Calculated properties

crystal  symmetry  case  method  remark  result  measured
FeMnCoS4  Imma  -  MACE-MPA-0 (machine-learned potential)  not the ground state  GH 49.28 GPa; Young's modulus E in the Hill approximation 124.2 GPa  -
Si4Ge5C  R3m  -  GFN1-xTB (tight binding)  -  GH 27.06 GPa; Young's modulus E in the Hill approximation 74.03 GPa; elastic stiffness constant C11 126.3 GPa; elastic stiffness constant C12 91.54 GPa; elastic stiffness constant C13 61.13 GPa; elastic stiffness constant C33 162.4 GPa  -
rock-salt SnSe  -  -  LDA  -  GH 36.44 GPa; Young's modulus E in the Hill approximation 90.83 GPa; polycrystalline Poisson's ratio ν (Hill average) 0.246; longitudinal sound speed in the polycrystalline material 4.111 km/s; aggregate shear-wave velocity VS 2.385 km/s; θD^el 267.3 K  SnSe (Pnma): Poisson's ratio = 0.37 (ultrasonic pulse echo), transverse speed of sound = 1250 m/s, or 1.25 km/s (ultrasonic pulse echo); SnSe (phase not stated): Debye temperature = 210 K (80 K); SnSe (α, Pnma): shear modulus = 16 GPa, Young's modulus = 39 GPa, longitudinal speed of sound = 2717 m/s
Nb2AsP  Cm  -  PET-OMat-S (machine-learned potential)  -  GH 96.32 GPa; Young's modulus E in the Hill approximation 243.6 GPa; polycrystalline Poisson's ratio ν (Hill average) 0.265; longitudinal sound speed in the polycrystalline material 6.502 km/s; aggregate shear-wave velocity VS 3.678 km/s; θD^el 473.5 K  -
Ti8Si5Ge3  C2/m  -  MACE-MPA-0 (machine-learned potential)  doubtful  GH 37.92 GPa; Young's modulus E in the Hill approximation 102.4 GPa; polycrystalline Poisson's ratio ν (Hill average) 0.351; longitudinal sound speed in the polycrystalline material 5.705 km/s; aggregate shear-wave velocity VS 2.736 km/s; θD^el 369.9 K  -
ZnGeN2  R3m  -  PET-OMAD-S+D3(BJ) (machine-learned potential)  -  GH 78.40 GPa; Young's modulus E in the Hill approximation 203.4 GPa; elastic stiffness constant C11 291.6 GPa; elastic stiffness constant C12 117.7 GPa; elastic stiffness constant C13 90.15 GPa; elastic stiffness constant C33 322.7 GPa  -
TiSiC2  Cm  -  PET-OMat-S (machine-learned potential)  -  GH 68.50 GPa; Young's modulus E in the Hill approximation 181.9 GPa; polycrystalline Poisson's ratio ν (Hill average) 0.327; longitudinal sound speed in the polycrystalline material 8.747 km/s; aggregate shear-wave velocity VS 4.431 km/s; θD^el 647.8 K  -
SnCd3Te4  Imma  -  PET-OMAD-S (machine-learned potential)  -  GH 22.61 GPa; Young's modulus E in the Hill approximation 58.84 GPa; maximum zone-centre vibrational frequency of the computational cell 126.9 cm⁻¹; ΔE vs. P4/mmm order -4.133 meV/atom; polycrystalline Poisson's ratio ν (Hill average) 0.301; longitudinal sound speed in the polycrystalline material 3.319 km/s  -
Ga5P4As  I-4  -  PET-OMat-S+D3(BJ) (machine-learned potential)  -  GH 48.38 GPa; Young's modulus E in the Hill approximation 120.3 GPa; elastic stiffness constant C11 132.6 GPa; elastic stiffness constant C12 44.98 GPa; elastic stiffness constant C13 55.95 GPa; elastic stiffness constant C33 122.5 GPa  -
Mo2SeTe3  P3m1  -  PBE+D3(BJ)  -  GH 39.66 GPa; Young's modulus E in the Hill approximation 94.13 GPa; elastic stiffness constant C11 146.3 GPa; elastic stiffness constant C12 32.01 GPa; elastic stiffness constant C13 15.26 GPa  -
rock-salt VN  -  -  MACE-MPA-0 (machine-learned potential)  -  GH 94.00 GPa; Young's modulus E in the Hill approximation 254.5 GPa; elastic stiffness constant C11 496.6 GPa; elastic stiffness constant C12 187.4 GPa; elastic stiffness constant C44 66.57 GPa; polycrystalline Poisson's ratio ν (Hill average) 0.354  shear modulus = 159 GPa (isotropic average), Young's modulus = 357 GPa (NaCl type); VN (Fm-3m): C11 = 533 GPa (film, line-focus acoustic microscopy), C12 = 135 GPa (film, line-focus acoustic microscopy), C44 = 133 GPa (film, line-focus acoustic microscopy), Poisson's ratio = 0.256 (film, VRH average of measured elastic constants)
Al2Ga2P3As  R3m  -  PBE  -  GH 46.73 GPa; Young's modulus E in the Hill approximation 116.3 GPa; elastic stiffness constant C11 146.6 GPa; elastic stiffness constant C12 45.14 GPa; elastic stiffness constant C13 35.87 GPa  -
Sn2Cd2AsP3  Cm  -  PET-OMAD-S (machine-learned potential)  -  GH 27.09 GPa; Young's modulus E in the Hill approximation 70.47 GPa; maximum zone-centre vibrational frequency of the computational cell 341.9 cm⁻¹; ΔE vs. C2 order 26.05 meV/atom; polycrystalline Poisson's ratio ν (Hill average) 0.301; longitudinal sound speed in the polycrystalline material 4.332 km/s  -
TaSi4C5  P3m1  -  PET-OMat-S (machine-learned potential)  -  GH 117.1 GPa; Young's modulus E in the Hill approximation 293.9 GPa; elastic stiffness constant C11 404.1 GPa; elastic stiffness constant C12 84.65 GPa; elastic stiffness constant C13 96.11 GPa; elastic stiffness constant C33 436.6 GPa  -
NiPtCoAl  Pmm2  -  PET-OMat-S (machine-learned potential)  -  GH 72.82 GPa; Young's modulus E in the Hill approximation 192.5 GPa; polycrystalline Poisson's ratio ν (Hill average) 0.322; longitudinal sound speed in the polycrystalline material 5.001 km/s; aggregate shear-wave velocity VS 2.563 km/s; θD^el 366.1 K  -
NbTiSr2O6  P4/mmm  -  SevenNet-0 (machine-learned potential)  -  GH 79.07 GPa; Young's modulus E in the Hill approximation 204.6 GPa; polycrystalline Poisson's ratio ν (Hill average) 0.293; longitudinal sound speed in the polycrystalline material 7.175 km/s; aggregate shear-wave velocity VS 3.879 km/s; θD^el 547.9 K  -
Al2In4N3Sb3  Cm  -  SevenNet-l3i5 (machine-learned potential)  -  GH 12.17 GPa; Young's modulus E in the Hill approximation 33.10 GPa  -
CoLi2GeO4  P2/m  -  SevenNet-0 (machine-learned potential)  -  GH 41.23 GPa; Young's modulus E in the Hill approximation 110.0 GPa; polycrystalline Poisson's ratio ν (Hill average) 0.333; longitudinal sound speed in the polycrystalline material 5.914 km/s; aggregate shear-wave velocity VS 2.957 km/s; θD^el 471.0 K  -
SnSi5  P3m1  -  r2SCAN  -  GH 56.96 GPa; Young's modulus E in the Hill approximation 138.9 GPa; elastic stiffness constant C11 163.9 GPa; elastic stiffness constant C12 44.05 GPa; elastic stiffness constant C13 36.86 GPa  -
NbP  I41md  -  r2SCAN  doubtful  GH 110.3 GPa; Young's modulus E in the Hill approximation 278.6 GPa; elastic stiffness constant C11 334.6 GPa; elastic stiffness constant C12 167.0 GPa; elastic stiffness constant C13 117.7 GPa; elastic stiffness constant C33 299.1 GPa  C11 = 350 GPa (tetragonal non-centrosymmetric, single crystal, 77 K, ultrasound pulse-echo), C33 = 270 GPa (tetragonal non-centrosymmetric, single crystal, 77 K, ultrasound pulse-echo)
Ga4Au3Ba  P4/mmm  -  PET-OMat-S (machine-learned potential)  -  GH 17.86 GPa; Young's modulus E in the Hill approximation 48.81 GPa; elastic stiffness constant C11 100.2 GPa; elastic stiffness constant C12 37.34 GPa; elastic stiffness constant C13 48.38 GPa; elastic stiffness constant C33 80.19 GPa  -
PtCoFe  I4mm  -  MACE-MPA-0 (machine-learned potential)  -  GH 82.94 GPa; Young's modulus E in the Hill approximation 218.1 GPa; elastic stiffness constant C11 346.2 GPa; elastic stiffness constant C12 77.46 GPa; elastic stiffness constant C13 168.2 GPa; elastic stiffness constant C33 249.2 GPa  -
MgNaSb  P4/nmm  lattice fixed to that of NaMgBi  r2SCAN  -  GH 15.50 GPa; Young's modulus E in the Hill approximation 38.10 GPa; elastic stiffness constant C11 59.65 GPa; elastic stiffness constant C12 1.53 GPa; elastic stiffness constant C13 11.20 GPa  -
ZnSiN2  R-3m  -  PET-OMAD-S+D3(BJ) (machine-learned potential)  -  GH 116.8 GPa; Young's modulus E in the Hill approximation 305.5 GPa; elastic stiffness constant C11 545.3 GPa; elastic stiffness constant C12 146.1 GPa; elastic stiffness constant C13 113.1 GPa; elastic stiffness constant C33 551.7 GPa  -